Calculated properties

Crystal; Symmetry; System; Method; Remark; Result; experiment
Co4PdPt3; P-6m2; at the lattice parameters of Co4Ni3Pd; PBEsol+SOC; -; calculated Eg 0.00 eV; -
ordered Cs1.5Na1.5Sb; P3m1; -; HSE; -; cell volume per atom 44.3 Å³ per atom; -
In2SnS; I-42d; biaxial ε∥ = +3%, (001) plane; GGA-PBEsol; -; "ΔE vs. the undeformed cell 7.384 meV atom⁻¹; average of the two in-plane principal stresses (tension taken as positive) 1.274 GPa"; -
TlCdCrI6; P312; -; GGA-PBEsol; -; "maximum atom-resolved spin moment 2.948 μ_B; MCA energy (positive for easy-axis anisotropy) -0.057 meV atom⁻¹; uniaxial magnetocrystalline anisotropy constant Ku (positive for easy axis) -0.240 MJ/m³; orbital moment m_orb of the most strongly magnetic element 0.072 μ_B"; -
NaAlSe2; P-3m1; -; PBEsol+D3(BJ); -; calculated Eg^dir 2.460 eV; -
TlAlPAs; Pmm2; -; HSE; -; calculated Eg^dir 0.688 eV; -
CaPtN; P42/mmc; -; r²SCAN-L; -; electronic density of states near the Fermi level (within about 0.2 eV) 0.313 states/eV per atom; -
Y2Pt2In; P4/mbm; biaxial ε∥ = +3%, (001) plane; r²SCAN; -; cell volume per atom 22.7 Å³ per atom; -
La2Pd4GaAl3; P-4m2; -; GGA-PBEsol; -; cell volume per atom 19.2 Å³ per atom; -
Al4N2AsBi; P3m1; external pressure of 10 GPa; GGA-PBEsol; -; cell volume per atom 15.0 Å³ per atom; -
BeZnSiGeAs4; P1; -; r²SCAN; -; cell volume per atom 20.7 Å³ per atom; -
Fe4Co3Mn; Pmmm; at the lattice parameters of Fe4Pt3Mn; r²SCAN; -; net magnetization 2.67 μ_B/atom; -
MoAu3; R-3m; -; HSEsol; without LO-TO splitting; maximum zone-center phonon frequency (no LO-TO splitting) 199 cm⁻¹; -
Ca4NiS6; R-3c; -; GGA-PBEsol; -; heat of formation -1.55 eV per atom; -
layered perovskite Sr2RuO4; I4/mmm; at 10 GPa; GGA-PBEsol; -; cell volume per atom 12.6 Å³ per atom; Sr2RuO4 (I4/mmm) at ambient pressure: volume = 13.60 Å³/atom (diffraction)
Y2Pt3Pd3; Pmmm; -; SevenNet-l3i5 (machine-learned potential); -; cell volume per atom 17.7 Å³ per atom; -
MgTi2O4; Cmcm; biaxial ε∥ = +1.5%, (001) plane; MS-B86bl; -; calculated Eg 0.00 eV; -
COTe; R3m; +2% uniaxial strain along [11-20]; TASK; doubtful; CBM effective mass 1.74 m_0; -
AgAuZnSiTe4; I-4; -; GGA-PBEsol; -; "arithmetic mean of the Voigt and Reuss shear moduli 17.22 GPa; Young's modulus (Voigt–Reuss–Hill average) 46.65 GPa; elastic stiffness c11 66.92 GPa; elastic stiffness c12 44.02 GPa; elastic stiffness c13 47.37 GPa; elastic stiffness c33 69.78 GPa"; -
MgIr2CoC; P4/mmm; -; MS2; -; heat of formation 0.01 eV per atom; -
W4S4Te3Se; Cm; ε_[010] = -0.8%, uniaxial; r²SCAN+D3(BJ); -; "a 27.11 Å; unit-cell edge length b 3.282 Å; unit-cell parameter c 5.734 Å; crystallographic density Dx 8.827 g/cc; avg. NN distance rNN 2.518 Å; shortest bond length from W to its first coordination sphere 2.433 Å"; -
Rh4Sb4SeS3; R3; -; r²SCAN; -; calculated Eg 1.03 eV; -
SrOsF6; R-3; on the lattice of BaOsF6; WC; -; net magnetization 0.25 μ_B/atom; -
Sr3In2O5Te; P4/mmm; -; SevenNet-l3i5 (machine-learned potential); without LO-TO splitting; maximum zone-center phonon frequency (no LO-TO splitting) 677 cm⁻¹; -